HSE06 gives AlIn$_{2}$NSb$_{2}$ in F222, no. 22 a calculated band gap of 0.00 eV.

r2SCAN gives Fe2Al2Si in P-3m1 a volume of 12.9 Å³/atom.

PBEsol predicts that YLaO$_{3}$ in Imma, no. 74 has a formation energy of -3.55 eV/atom.

r2SCAN predicts that Al$_{5}$Pd$_{3}$ in Pmmm, no. 47 (at the lattice parameters of Ag$_{3}$Al$_{5}$) has a density of states within about 0.2 eV of the Fermi level of 0.316 states/eV per atom.

r2SCAN gives ZnCd$_{4}$O$_{5}$ in R3m, no. 160 a volume of 15.5 Å³/atom.

r2SCAN gives Ga$_{5}$ScB$_{2}$N$_{8}$ in P3m1, no. 156 an electron effective mass of 0.87 m_e.

r2SCAN predicts that TiVO3 in Pm-3m (remark: not the ground state) has a magnetic moment of 0.60 μB/atom.

r2SCAN predicts that H3GaNF3 in Aem2 (+2.25% biaxial strain in the (010) plane) has a lattice constant a of 5.578 Å, a lattice constant b of 5.367 Å, a lattice constant c of 9.838 Å, a density of 3.241 g/cm³, a mean distance to the nearest neighbour of 1.462 Å and a shortest distance from F to its first shell of neighbours of 1.857 Å. In the lab, H3GaNF3 (Aem2) shows a = 5.446, b = 5.446, c = 9.866 Å (diffraction, on the paper's own axes).

PBEsol gives AlCr$_{2}$TiC$_{2}$ in P6$_{3}$/mmc, no. 194 an elastic constant C13 of 120.6 GPa, an elastic constant C33 of 380.8 GPa, an elastic constant C44 of 144.4 GPa, a largest spin moment on one atom of 0.590 μB, a Poisson's ratio (Hill average) of 0.197 and a longitudinal speed of sound in a polycrystal of 8.373 km/s.

MN12-SX predicts that cubic AlPt$_{3}$ ((110) biaxial strain, ε = -0.8%) has a calculated band gap of 0.00 eV.

MVS predicts that PdFeF$_{6}$ in R-3, no. 148 has a magnetic moment of 0.50 μB/atom.

evGW0@r2SCAN gives GaIn$_{3}$Sr$_{2}$O$_{8}$ in R-3m, no. 166 a calculated band gap of 3.49 eV.

MACE-MPA-0 (machine-learned potential) predicts that zinc-blende HgTe has a shear modulus (Hill average) of 14.54 GPa, a Young's modulus (Hill average) of 38.69 GPa, an elastic constant C11 of 49.33 GPa, an elastic constant C12 of 32.48 GPa, an elastic constant C44 of 20.94 GPa and a Poisson's ratio (Hill average) of 0.331. Measurements on HgTe (F-43m) find a shear modulus of 14.7 GPa, a Young's modulus of 39.4 GPa (290 K, Hill average from single-crystal stiffnesses), a C11 of 54.8 GPa (zincblende, 290 K), a C12 of 38.1 GPa (zincblende, 290 K), a C44 of 22.2 GPa and a Poisson's ratio of 0.35 (290 K, Hill average from single-crystal stiffnesses).

HSE06 gives Au2AlInO4 in R-3m a formation energy of -1.37 eV/atom.

HSE06 predicts that MgNa$_{4}$Si$_{2}$Se$_{6}$ in C2, no. 5 (ε_[100] = -2%, uniaxial) has a lattice constant a of 7.506 Å, a lattice constant b of 11.90 Å, a lattice constant c of 7.097 Å, a density of 3.529 g/cm³, a mean distance to the nearest neighbour of 2.518 Å and a shortest distance from Si to its first shell of neighbours of 2.266 Å. Experimentally, unstrained MgNa4Si2Se6 (monoclinic, C2) has a density of 3.506 g/cm³ (from X-ray cell).

HLE16 gives C$_{10}$H$_{24}$N$_{2}$O$_{4}$ in C2/m, no. 12 (remark: doubtful) a hole mass (harmonic mean over directions) of 6.478 m_e.